Cd5Te4S in R3m, (11-26) surface / r2SCAN+rVV10 / surface energy 0.5 J m⁻²
anti-bixbyite trimagnesium dinitride, temperature: 300 / Boltzmann equation in r2SCAN / average lattice thermal conductivity at 300 K (r2SCAN) 14.5 W m-1 K-1 / smallest principal value of the lattice thermal conductivity tensor at 300 K from the Boltzmann transport equation with r²SCAN 14.47 W m-1 K-1 / max-to-min anisotropy ratio of the phonon thermal conductivity at 300 K from r²SCAN BTE calculations 1.00 / r2SCAN BTE mode-averaged phonon linewidth normalized by frequency at 300 K 1.07 % / coherence fraction κC/(κP + κC) at 300 K from r2SCAN BTE calculations 7.19 %
Ba13GeO14 in P21/m, gap: HSE06, wavelength: 589, thickness: 500 / r2SCAN with independent particles and HSE06's gap, where absorption reaches 1 per μm / threshold energy hν for an absorption coefficient of 1 per micron 1.61 eV
La4O4(SeO3)Se in P-1, temperature: 300 / Boltzmann equation in the hybrid HSE06 / average κL at 300 K (HSE06, BTE) 1.06 W m-1 K-1 / lattice thermal conductivity along the least conductive direction at 300 K (BTE, HSE06) 0.64 W m-1 K-1 / κL,max/κL,min at 300 K (HSE06, BTE) 2.02 / HSE06 average phonon linewidth-to-frequency ratio at 300 K 6.5 % / relative coherence contribution to the lattice thermal conductivity at 300 K (HSE06) 43 %
LaTaO4 in P21/c / HSE / theoretical direct band gap 5.02 eV
layered perovskite lanthanum dititanate in P2_1, temperature: 300 / HSE / highest principal lattice thermal conductivity at 300 K from the Peierls–Boltzmann equation with the HSE06 hybrid functional 2.32 W m-1 K-1 / average isotopically pure lattice thermal conductivity at 300 K (BTE, HSE06) 1.82 W m-1 K-1 / relative contribution of four-phonon processes to the scattering of heat-carrying modes at 300 K, from the Boltzmann transport equation with HSE06 10.1 % / Λ50 at 300 K (phonon BTE, HSE06) 8.3 nm / a-axis lattice thermal conductivity at 300 K (BTE, HSE06) 2.32 W m-1 K-1 / phononic thermal conductivity κph parallel to the crystallographic b axis at 300 K from the BTE at the HSE06 level 2.08 W m-1 K-1
ordered Mg0.25Cd0.75Sb2 in C222, temperature: 300 / Boltzmann equation in r2SCAN+rVV10 / Tr(κL)/3 at 300 K from DFT (r2SCAN) and the Boltzmann transport equation 1.45 W m-1 K-1 / smallest principal value of the lattice thermal conductivity tensor at 300 K from the Boltzmann transport equation with r²SCAN 1.15 W m-1 K-1 / max-to-min anisotropy ratio of the phonon thermal conductivity at 300 K from r²SCAN BTE calculations 1.65 / r2SCAN BTE mode-averaged phonon linewidth normalized by frequency at 300 K 2.30 % / coherence fraction κC/(κP + κC) at 300 K from r2SCAN BTE calculations 7.00 %
Si2B7P7 in R3m / r2SCAN, of the electrons alone, at long wavelengths / Δn 0.088 / optical refractive index 3.093
Sr3Pb2Ti6SnO18 in Amm2 / SCAN / net spin moment 0.0 Bohr magnetons per atom
lutetium molybdenum oxide Lu2MoO6 in C2/c / r2SCAN+U / bulk modulus 139 GPa
lead lutetium oxide Pb4Lu2O7 in P-42m / r²SCAN / theoretical Kane energy EP of the lowest direct interband transition 0.22 eV
CsNaCaI3Br in Pnma / r²SCAN / net spin moment 0.0 Bohr magnetons per atom
zinc indium selenide ZnIn2Se3 in P3m1 / r²SCAN / formation energy -0.7 eV atom⁻¹
ordered SnTe0.2S0.8 in Pnma / r²SCAN / formation energy -0.4 eV atom⁻¹
tribasic sodium phosphate in Pmn2_1 / GGA-PBEsol / ρ 2.48 g/cm^3 / formation energy with respect to competing phases -133 meV/atom
tantalum orthoborate in I4_1/amd / r2SCAN, Reuss's bound at 300 K / bulk modulus in the Reuss approximation at T = 300 K from the r2SCAN meta-GGA 284.4 GPa
rocksalt tin monoarsenide in Fm-3m / r²SCAN / formation energy -0.1 eV atom⁻¹
zirconium nickel germanide ZrNiGe in P-62m / r²SCAN (remark: without scattering by electrons; metallic, and in good metals electrons carry most of the heat; the lattice part leaves out scattering by electrons, so may be too high) / BTE-calculated LTC along the a axis at 300 K using r2SCAN 3.31 W m-1 K-1 / lattice thermal conductivity along the b axis at 300 K (BTE, r2SCAN) 3.31 W m-1 K-1 / κL along c at 300 K (r2SCAN-BTE) 7.87 W m-1 K-1 / isotope-pure κph at T = 300 K, averaged over directions (BTE, r2SCAN) 5.03 W m-1 K-1 / max. principal κL (300 K, BTE, r2SCAN) 7.87 W m-1 K-1
tungstic oxide(11-1) slab in Cc / r2SCAN+U (remark: may be polar) / surface energy 0.7 J m⁻²
baddeleyite titania(110) slab / r²SCAN / surface energy 1.2 J m⁻²; vs experiment: TiO2 (rutile, P42/mnm): mean surface energy 2.2 J/m² (surface enthalpy)
lithium beryllium chloride Li2BeCl4 in Pnma / r²SCAN / formation energy -1.9 eV atom⁻¹; vs experiment: Li2BeCl4 (phase not stated): formation enthalpy -1.9544 eV/atom (298 K)
PtAuInBi intermetallic in P2_1/m / r2SCAN, intrinsic part, bands filled at 300 K / r²SCAN intrinsic SHC for a spin current polarized along its flow direction 359 ħ/e S/cm / σSH (r2SCAN) 779 ħ/e S/cm
LiF in Fm-3m / r²SCAN / volume 8 Å^3/atom; vs experiment: volume 8.17 Å³/atom (diffraction)
tungsten molybdenum oxide WMo2O6 in Pbcn / r2SCAN+U / volume 12 Å^3/atom